Calculated properties

compound  symmetry  expt.  theory  result
TiGa3  I4/mmm  -  r²SCAN  Re εr at 633 nm wavelength 12; imaginary permittivity ε″ at 633 nm 30
3R-MoS2  R3m  refractive index 4.12 (3-layer polytype, at 1520 nm, in the basal plane, s-SNOM imaging of waveguide modes); MoS2 (2H, P63/mmc): electronic permittivity 15.2 (in the basal plane, infrared reflectivity); MoS2 (P63/mmc): size of the birefringence 2.3 (single crystal)  r²SCAN+rVV10 shifted to the HSE06 gap  long-wavelength limit of the optical refractive index n∞ 3.47; high-frequency dielectric constant 12.0; n at 589 nm 4.54; long-wavelength birefringence 0.794; birefringence value (Δn) at λ = 589 nm 1.940; direct optical absorption onset E_onset at 1 μm⁻¹ 2.14 eV
Mn2RhO6  P-31m  -  r²SCAN+U+rVV10  fully spin-polarised energy range at the top of the valence band 0.31 eV; spin splitting between the conduction band edges 2.08 eV
Y3Au2Cd3  P-62m  -  r²SCAN  mean net atomic charge of Y from Bader analysis 1.70 e; mean net atomic charge of Au from Bader analysis -1.73 e; mean net atomic charge of Cd from Bader analysis -0.55 e
Sr2Pt4GeSi3  P-4m2  -  r²SCAN  principal EFG component Vzz at the Sr site 2.20 ×10²¹ V/m²; EFG asymmetry parameter η at the Sr site 0.20; absolute value of eQV_zz/h at the strontium nucleus 16.3 MHz; highest-frequency Sr NQR line 2.70 MHz; principal EFG component Vzz at the Ge site -8.57 ×10²¹ V/m²; EFG asymmetry parameter η at the Ge site 0.00
Na2CrF4  P21/c  -  r²SCAN+U  average QTAIM atomic volume of Na 8.2 Å³; average QTAIM atomic volume of Cr 10.7 Å³; average QTAIM atomic volume of F 15.3 Å³
SrCo2Al5  Immm  -  r²SCAN  single-crystal elastic constant C44 39.4 GPa; single-crystal elastic constant C55 52.3 GPa; single-crystal elastic constant C66 73.5 GPa
Li2CoCrO4  P2/m  -  r²SCAN+U  absolute value of eQV_zz/h at the chromium nucleus 3.74 MHz; highest-frequency Cr NQR line 2.07 MHz
NaLiGe2Cl6  R3  -  r²SCAN+rVV10  mh (∥ ab) 1.5 mₑ; mh* along c 1.9 mₑ
CsBa2YCl8  P2/m  -  r²SCAN+rVV10  absolute value of eQV_zz/h at the barium nucleus 43.5 MHz; highest-frequency Ba NQR line 23.0 MHz; principal EFG component Vzz at the Y site 6.96 ×10²¹ V/m²; EFG asymmetry parameter η at the Y site 0.46
ScRh2Al  Fm-3m  -  r²SCAN  dip position in the reflection spectrum 500 nm; reflectivity at the dip 28 %
La2ScIr4Ga3  P-4m2  -  r²SCAN  Ir 5d PDOS per atom integrated over occupied states 8.1; occupied Ir 5d band centre relative to EF -2.59 eV; Ga 4s PDOS per atom integrated over occupied states 1.2; occupied Ga 4s band centre relative to EF -7.11 eV; Ga 4p PDOS per atom integrated over occupied states 2.2; occupied Ga 4p band centre relative to EF -3.18 eV